formula & space group & measured & theory & remark & ΔE_f [eV atom⁻¹] \\
\hline
cubic double perovskite Ba2FeMoO6 & - & - & PBEsol & - & -2.43 \\
cubic perovskite RbCdCl3 & - & RbCdCl3 (Pnma): formation enthalpy -856.3 kJ/mol (by solution calorimetry) & MACE-MPA-0 (machine-learned potential) & - & -1.56 \\
BaCo3Cu2 & P6/mmm, #191 & - & MACE-MPA-0 (machine-learned potential) & - & 0.31 \\
Sr3LaSe4 & Cmmm, #65 & - & MS-B86bl & doubtful: it includes the strain energy of another functional's geometry & -2.03 \\
Mg2GaSbN4 & Pmn21, #31 & - & vdW-DF2 & doubtful: it includes the strain energy of another functional's geometry & -0.51 \\
TaTiMoPd & P4mm, #99 & - & PET-OMat-S (machine-learned potential) & - & -0.32 \\
CuAu2In2 & P-3m1 & - & MACE-MPA-0 (machine-learned potential) & - & -0.11 \\
Cd2SnSe3 & P-3m1 & - & HSE06 & doubtful: it includes the strain energy of another functional's geometry & -0.53 \\
Ir3CuAl3 & R3m & - & r2SCAN & - & -0.21 \\
Ba2CaOsO6 & I4/m, #87 & - & PBEsol & not the ground state & -2.38 \\
Ta2WAl & P4/mmm, #123 & - & HSE06 & - & -0.18 \\
Sc2Y2GaN5 & R-3m, #166 & - & LDA & doubtful: it includes the strain energy of another functional's geometry & -1.74 \\
BaHgGe & P63/mmc, #194 & - & SevenNet-0 (machine-learned potential) & - & -0.56 \\
In3Se2 & R-3m & - & LAK & doubtful: it includes the strain energy of another functional's geometry & -0.48 \\
TaIrCo4 & F-43m, #216 & - & LDA & doubtful & -0.24 \\
Nb2GaAl3 & R-3m & - & PET-MAD-S 1.6 (machine-learned potential) & - & -0.33 \\
C13H6Te12 & P-1, #2 & - & PET-MAD-S 1.6 (machine-learned potential) & doubtful: it includes the strain energy of another functional's geometry & 0.54 \\
Fe2Ir5Ni2Si & P4/mmm, #123 & - & OFR2 & - & -0.01 \\
Cu2ZnGeSe4 & I-4 & - & HSE06 & - & -0.50 \\
Ba4SiGe3 & Cm & - & HSE06 & - & -0.61 \\
Be2GeSiBi4 & I-4, #82 & - & r2SCAN & - & 0.26 \\
CdZrCu4 & F-43m, #216 & - & AM05 & doubtful: it includes the strain energy of another functional's geometry & -0.18 \\
ZrS & P4/nmm, #129 & - & RPA@r2SCAN & doubtful: it includes the strain energy of another functional's geometry & -1.71 \\
Zn2Sc2S2Se3 & P-3m1, #164 & - & PET-MAD-S 1.6+D3(BJ) (machine-learned potential) & - & -1.21 \\